Calculated properties

CuV2O6 [P21/c]
functional: HSE06 hybrid DFT
remark: the magnetic order is undecided
maximum local moment m_max: 0.77 μB
volume magnetization μ0M: 0.10 T
E(lowest non-FM order) − E(FM): 0.0 meV per magnetic atom
observed: CuV2O6 (triclinic, P-1): ordered moment = 0.72 μB (for Cu, 0 K, powder neutron diffraction with NMR extrapolation)

Ca7GeNb8F48 [R3m]
functional: r2SCAN meta-GGA
remark: the magnetic order is undecided
maximum local moment m_max: 0.50 μB
volume magnetization μ0M: 0.08 T
E(lowest non-FM order) − E(FM): 0.0 meV per magnetic atom

V2SiO5 [P-1]
functional: r²SCAN+U
maximum local moment m_max: 1.53 μB
volume magnetization μ0M: 0.00 T
E(lowest non-FM order) − E(FM): -32 meV per magnetic atom

Lu2Mn3O7 [Pnnm]
functional: r2SCAN meta-GGA
maximum local moment m_max: 3.90 μB
volume magnetization μ0M: 0.00 T
E(lowest non-FM order) − E(FM): -74 meV per magnetic atom

Co2MoO4(TeO3) [R3]
functional: r²SCAN+U+rVV10
remark: the magnetic order is undecided
maximum local moment m_max: 2.59 μB
volume magnetization μ0M: 0.44 T
E(lowest non-FM order) − E(FM): 0.0 meV per magnetic atom

Ni7Cu5 [P63]
functional: r2SCAN meta-GGA
remark: the magnetic order is undecided
maximum local moment m_max: 0.75 μB
volume magnetization μ0M: 0.00 T
absolute spin polarisation at the Fermi level: 0.00 %
E(lowest non-FM order) − E(FM): -1 meV per magnetic atom

Pb2IrO4 [Pbam]
functional: r2SCAN meta-GGA
maximum local moment m_max: 0.32 μB
volume magnetization μ0M: 0.00 T
absolute spin polarisation at the Fermi level: 0.00 %
E(lowest non-FM order) − E(FM): -11 meV per magnetic atom

CrTa16Mo7O48 [P-1]
functional: r²SCAN+U
remark: the magnetic order is undecided
maximum local moment m_max: 3.17 μB
volume magnetization μ0M: 0.08 T
E(lowest non-FM order) − E(FM): -10 meV per magnetic atom

AlTa2O6 [Cmmm]
functional: r2SCAN meta-GGA
maximum local moment m_max: 0.19 μB
volume magnetization μ0M: 0.03 T
E(lowest non-FM order) − E(FM): -6.7 meV per magnetic atom

samarium nickelate (SmNiO3) [R-3]
functional: HSE06 hybrid DFT
remark: 4f moments left out
maximum local moment m_max: 1.60 μB
volume magnetization μ0M: 0.22 T
E(lowest non-FM order) − E(FM): 3 meV per magnetic atom

RuZn3 [I4/mmm]
functional: r2SCAN meta-GGA
maximum local moment m_max: 0.50 μB
volume magnetization μ0M: 0.10 T
absolute spin polarisation at the Fermi level: 3 %
E(lowest non-FM order) − E(FM): 12.5 meV per magnetic atom

Ta3P4 [Imm2]
functional: r2SCAN meta-GGA
maximum local moment m_max: 0.11 μB
volume magnetization μ0M: 0.03 T
absolute spin polarisation at the Fermi level: 2 %
E(lowest non-FM order) − E(FM): 5 meV per magnetic atom

K3YIr6O19 [R3]
functional: r2SCAN meta-GGA
maximum local moment m_max: 0.49 μB
volume magnetization μ0M: 0.00 T
absolute spin polarisation at the Fermi level: 0.00 %
E(lowest non-FM order) − E(FM): -9 meV per magnetic atom

Ti2AuO [P63/mmc]
functional: r2SCAN meta-GGA
remark: the magnetic order is undecided
maximum local moment m_max: 0.08 μB
volume magnetization μ0M: 0.05 T
absolute spin polarisation at the Fermi level: 1 %
E(lowest non-FM order) − E(FM): 1 meV per magnetic atom

Ac2NiO4 [I4/mmm]
functional: r²SCAN+U
maximum local moment m_max: 1.61 μB
volume magnetization μ0M: 0.00 T
E(lowest non-FM order) − E(FM): -124 meV per magnetic atom

Ni15VSi8O32 [R-3m]
functional: r²SCAN+U
maximum local moment m_max: 2.20 μB
volume magnetization μ0M: 0.00 T
E(lowest non-FM order) − E(FM): -1 meV per magnetic atom